First-principles data

Within rVV10, S2Sn (space group No. 139) is found to have a lowest optical phonon frequency at Γ (imaginary shown as negative) of -36.09 1/cm.
Within DFT-PBEsol, InPd3 (space group No. 221) is found to have a cell volume per atom of 15.6 Å3/atom.
Within LAK, AgMg4Pt3Sb4 (space group No. 215) is found to have a cell volume per atom of 22.0 Å3/atom.
Within DFT (r2SCAN), YPt3B (space group P4mm) is found to have a room-temperature resistivity of 9.4 uOhm cm.
AlRbTe2 (space group No. 15) was studied in DFT-PBEsol, where its εs equals 9.8.
ordered Sb2Te0.5Se2.5 (space group No. 8) was studied in PET-MAD-S 1.6+D3(BJ) (machine-learned potential), where its cell volume per atom equals 28.1 Å3/atom.
Within DFT (r2SCAN), K2SrIn (space group P4/mmm) (remark: doubtful) is found to have a mean carrier speed at the Fermi energy of 2.947 10⁵ m/s.
Within hybrid DFT (HSE06), MgPb3Se6Sn2 (space group No. 156) is found to have a cell volume per atom of 27.2 Å3/atom.
Within DFT (r2SCAN), SrIr2B2 (space group Fddd) is found to have a formation enthalpy of -0.73 eV atom⁻¹.
Within hybrid DFT (HSE06), MgSSe2Zn2 (space group No. 71) is found to have a calculated energy band gap of 0.89 eV.
Within hybrid DFT (HSE06), F6LiTiTl (space group No. 149) (remark: without LO-TO splitting) is found to have a highest Γ-point phonon frequency of 606 1/cm.
BaLa2O5Zn (space group No. 140) was studied in DFT-PBEsol, where its cell volume per atom equals 15.0 Å3/atom. When it is measured, the volume is 15.38 Å³/atom (diffraction).
Within DFT (r2SCAN), CrS6V2 (space group No. 162) is found to have a density of states within about 0.4 eV of the Fermi energy of 0.498 states/eV per atom, a DOS spin polarization near EF of 82.43 % and a largest on-site spin moment of 2.602 μ_B.
AlAsCdSe (space group No. 160) was studied in DFT-PBEsol, where its cell volume per atom equals 25.1 Å3/atom.
Within HSEsol+SOC, TiAl2 (space group P63/mmc) (on the lattice of ScAl2) is found to have a calculated energy band gap of 0.00 eV.
Within r2SCAN+rVV10, Li4N6SiSnSr3 (space group No. 8) (remark: doubtful) is found to have a reciprocal of the direction-averaged inverse hole effective mass of 1.164 m₀.